r2SCAN run on Fr2NaAsBr6 [Fm-3m] finished: volume = 34.9 Å³/atom
PBEsol run on Ca₃InN₃ [Cmcm] finished: volume = 16.7 Å³/atom
PBEsol run on Zr₂Cu [I4/mmm] finished: volume = 18.7 Å³/atom; vs experiment: volume 19.33 Å³/atom (diffraction)
PBEsol run on In3Al2PAs4 [Imm2] finished: volume = 25.3 Å³/atom
r2SCAN+SOC run on Ba₂IrZn₆ [P3̄m1] finished: volume = 22.8 Å³/atom
PBEsol run on CrFe2Al [P4/mmm] finished: volume = 10.9 Å³/atom
MACE-MPA-0 (machine-learned potential) run on LuNbO4 [I41/amd] finished: volume = 14.4 Å³/atom
MACE-MPA-0 (machine-learned potential) run on NbMnRuGa [F4̄3m] finished: volume = 14.5 Å³/atom
r2SCAN run on AgCuO₂ [P2₁/c] finished: volume = 11.6 Å³/atom; vs experiment: volume 11.88 Å³/atom (diffraction)
PET-MAD-S 1.6+D3(BJ) (machine-learned potential) run on AlInGa₄SeS₅ [Cm] finished: volume = 22.8 Å³/atom
r2SCAN run on PdSn4 [Ccce] finished: volume = 24.2 Å³/atom; vs experiment: volume 23.55 Å³/atom (diffraction)
HSE06 run on Zr₃AlO [Cmcm] finished: volume = 17.1 Å³/atom
r2SCAN run on MgCu₂O₃ [Pmmn] finished: volume = 10.0 Å³/atom; vs experiment: volume 9.94 Å³/atom (diffraction)
MACE-MPA-0 (machine-learned potential) run on FePt2 [I4/mmm] finished: volume = 14.6 Å³/atom
PBEsol run on cubic perovskite SrFeO3 [Pm-3m] finished: volume = 10.8 Å³/atom
PBEsol run on MnZn [Pm3̄m] finished: volume = 12.7 Å³/atom; vs experiment: volume 14.47 Å³/atom (diffraction)